DFT results

rhombohedral Cu2YLi2Si2 [R-3m, rhombohedral] by r2SCAN → volume 16.3 Å³/atom
monoclinic Ta2O3BrCl3 [Cm, monoclinic] by r²SCAN+D4 → volume 22.5 Å³/atom
trigonal ZrCs2AsF3 [P3m1, trigonal] by r2SCAN → volume 27.9 Å³/atom
Li2SrTiO4 [I-42m] by r2SCAN → volume 12.0 Å³/atom
hexagonal Sn2CuNa3S6 [P6_3, hexagonal] by r2SCAN → volume 20.9 Å³/atom
monoclinic SnKCsClF3 [P2_1/m, monoclinic] by r²SCAN+rVV10 → volume 23.6 Å³/atom
NaCdBi [Pnma] by r²SCAN+rVV10 → volume 28.1 Å³/atom
rhombohedral SnNiF6 [R-3, rhombohedral] by r²SCAN+U → volume 12.9 Å³/atom; vs expt.: volume = 13.18 Å³/atom (diffraction)
monoclinic TeCl [C2/m, monoclinic] by r²SCAN+rVV10 → volume 29.4 Å³/atom
trigonal Ti2CH2 [P-3m1, trigonal] by r2SCAN → volume 8.3 Å³/atom
tetragonal GePoO4 [I4_1/a, tetragonal] by r2SCAN → volume 11.8 Å³/atom
tetragonal Ga3LiNa2I12 [I-4, tetragonal] by r²SCAN+rVV10 → volume 41.8 Å³/atom
rhombohedral RhLiO3 [R3c, rhombohedral] by r2SCAN → volume 9.6 Å³/atom
monoclinic MoNaO3F [P2_1/m, monoclinic] by r2SCAN → volume 13.4 Å³/atom
CsAuCl3 [I4/mcm] by rev-vdW-DF2 → volume 29.2 Å³/atom; vs expt.: CsAuCl3 (Fm-3m): volume = 28.61 Å³/atom (diffraction)
rhombohedral Pb2CO6Se [R3, rhombohedral] by r²SCAN+rVV10 → volume 14.5 Å³/atom